First-principles data

When W₂ZrHfC₄ [C2/m, #12] is calculated with r²SCAN, the lattice constant a is 10.57 Å, the lattice constant b is 3.175 Å, the lattice constant c is 5.504 Å, the density is 12.51 g/cm³, the mean distance to the nearest neighbour is 2.217 Å and the β of the conventional cell is 100.0 °.

When USiS [P4/nmm, #129] is calculated with GGA-PBEsol, the lattice constant a is 3.712 Å and the lattice constant c is 7.832 Å. Measurements on USiS (P4/nmm) find a = 3.767, c = 8.285 Å (diffraction).

We ran r²SCAN on a magnesium-for-palladium substitution (Mg_Pd) in B20 AlPd (12.5% Mg) and found that its lattice constant a is 4.912 Å, its mean distance from the doped site to its 13 nearest neighbours is 2.834 Å and its change in volume per atom is 2.956 %.

When LaYSbTe [R3m] is calculated with r²SCAN, the lattice constant a is 4.491 Å and the lattice constant c is 22.10 Å.

When an arsenic-for-phosphorus substitution (As_P) in Pa₃P₄ [I4̄3d, #220] (1 in 16) is calculated with r²SCAN, the lattice constant a is 8.309 Å, the mean distance from the doped site to its 9 nearest neighbours is 2.988 Å and the change in volume per atom is 0.608 %.

We ran r²SCAN+D3(BJ) on Mo₃TaSSe₇ [P3m1, #156] and found that its lattice constant a is 3.325 Å and its lattice constant c is 25.70 Å.

When Zn substituting for Al in Ni2AlO4 [I41/amd] (1 in 4) is calculated with r²SCAN, the lattice constant a is 5.747 Å, the lattice constant c is 8.082 Å, the mean distance from the doped site to its 4 nearest neighbours is 1.965 Å and the change in volume per atom is 0.764 %.

We ran r²SCAN on ZnNiPtTi [I4̄m2, #119] and found that its lattice constant a is 3.853 Å and its lattice constant c is 7.285 Å.

When a gallium-for-silicon substitution (Ga_Si) (next to 4 Pt, 3 Si and 3 Ti) in PtTiSi₂ [Pmn2₁, #31] (1 in 16) is calculated with r²SCAN, the lattice constant a is 3.979 Å, the lattice constant b is 5.673 Å, the lattice constant c is 5.110 Å, the mean distance from the doped site to its 10 nearest neighbours is 2.663 Å and the change in volume per atom is 0.405 %.

We ran r²SCAN on PdRh₃Y₄ [P4/mmm, #123] and found that its lattice constant a is 4.835 Å and its lattice constant c is 6.943 Å.

When CuPd₆Ba₂P [R3̄m, #166] is calculated with r²SCAN, the lattice constant a is 6.831 Å and the lattice constant c is 15.29 Å.

When a tungsten-for-tantalum substitution (W_Ta) in TaSi₂ [P3₁12, #151] (1 in 9) is calculated with r²SCAN, the lattice constant a is 4.763 Å, the lattice constant c is 6.547 Å, the mean distance from the doped site to its 10 nearest neighbours is 2.674 Å and the change in volume per atom is -0.857 %.